Calculated properties

Q: What does PBEsol give for the (110) facet of LaNO$_{4}$ in I4$_{1}$/amd (10.0 Å slab)?
A: The IP is 6.1 eV.

Q: What does LDA give for the (110) surface of chalcopyrite CuInSe2 in I-42d (6.1 Å film)?
A: The conduction band minimum below the vacuum level is 4.8 eV.
Experimentally, CuInSe2 (chalcopyrite, I-42d) has an electron affinity of 4.26 eV.

Q: What does r2SCAN give for the (010) surface of Ga3AlN3P in Cm (8.3 Å film)?
A: The ⟨d$_{NN}$⟩ is 1.942 Å, the distance between the top and bottom atomic planes of the slab is 7.979 Å and the shortest interatomic distance is 1.817 Å.

Q: What does PBE+D3(BJ) give for ReMo4S10 in No. 8?
A: The calculated band gap is 0.0 eV.

Q: What does PBE+D3(BJ) give for a sheet of NaNbCl6 in P21/c (2 layers)?
A: The conduction band minimum below the vacuum level is 5.4 eV.

Task: estimate the optB88-vdW result for V substituting for W in ZnWO4 in P2/c (1 in 4).
Answer: net spin magnetisation per cell 0.996 Bohr magnetons and maximum atom-resolved spin moment 0.152 Bohr magnetons

Q: What does PBE+D3(BJ) give for Br substituting for Se in PtSeTe in P3m1 (1 in 9)?
A: The substitutional energy is 0.4 eV.

Task: estimate the PBEsol result for a neutral Mo vacancy in a sheet of MoS2 (under +1.2% of biaxial strain in its plane, 36-atom cell, S-rich).
Answer: defect formation enthalpy ΔH$_{f}$ 4.7 eV